Computed values

* TiSiC₂ [R3m]: PBEsol elastic constant C33 372.4 GPa, elastic constant C44 23.64 GPa, Poisson's ratio (Hill average) 0.348
* wurtzite AlAs [P6₃mc]: SCAN elastic constant C33 164.6 GPa, elastic constant C44 35.63 GPa, Poisson's ratio (Hill average) 0.260, Vickers hardness (empirical estimate) 6.642 GPa, longitudinal speed of sound in a polycrystal 6.045 km/s, transverse speed of sound in a polycrystal 3.443 km/s [expt.: AlAs (F-43m): Knoop hardness = 5 GPa, longitudinal speed of sound = 5.7 km/s (approximate, derived from GaAs/AlAs superlattice line frequencies with elastic model, along growth axis, Raman folded acoustic phonons); AlAs (zincblende, F-43m): Poisson's ratio = 0.3]
* Hf₃AlC₂ [P6₃/mmc], cell parameters taken from Ti₃AlC₂: PBEsol elastic constant C33 516.5 GPa, elastic constant C44 198.4 GPa, Poisson's ratio (Hill average) 0.267, longitudinal speed of sound in a polycrystal 6.581 km/s, transverse speed of sound in a polycrystal 3.710 km/s, elastic Debye temperature 530.5 K
* MoSnSi [P3₂12]: r²SCAN+D3(BJ) elastic constant C33 352.8 GPa, elastic constant C44 111.1 GPa
* Be₅Zr [P6/mmm]: PBE elastic constant C33 268.9 GPa, elastic constant C44 159.0 GPa, Poisson's ratio (Hill average) 0.166, longitudinal speed of sound in a polycrystal 8.666 km/s, transverse speed of sound in a polycrystal 5.487 km/s, elastic Debye temperature 823.3 K
* PbZnSe₂ [R3̄m]: LDA elastic constant C33 109.9 GPa, elastic constant C44 34.34 GPa, Poisson's ratio (Hill average) 0.330, longitudinal speed of sound in a polycrystal 3.673 km/s, transverse speed of sound in a polycrystal 1.850 km/s, elastic Debye temperature 219.7 K
* RePt2Ni [P4/mmm]: PBEsol elastic constant C33 445.4 GPa, elastic constant C44 114.9 GPa, Drude plasma energy (mean over directions) 6.145 eV, Drude plasma energy (in the basal plane) 6.115 eV, Drude plasma energy (along c) 6.205 eV, resistivity times mean free path, ρλ (mean over directions) 5.067 10⁻¹⁶ Ω m²
* GaPO₄ [I4̄]: PBE+D3(BJ) elastic constant C33 59.21 GPa, elastic constant C44 22.96 GPa, Poisson's ratio (Hill average) 0.217, longitudinal speed of sound in a polycrystal 4.061 km/s, transverse speed of sound in a polycrystal 2.441 km/s, elastic Debye temperature 328.8 K